First-principles data

PBEsol predicts that Co3Si [Cmcm] has an enthalpy of formation of -0.39 eV atom⁻¹.

HSE06 predicts that LaZn5 [F-43m] has an enthalpy of formation of -0.14 eV atom⁻¹. In experiments on LaZn5 (P6/mmm), the formation enthalpy is -188.4 kJ/mol (powder, 298 K, solution calorimetry in liquid tin).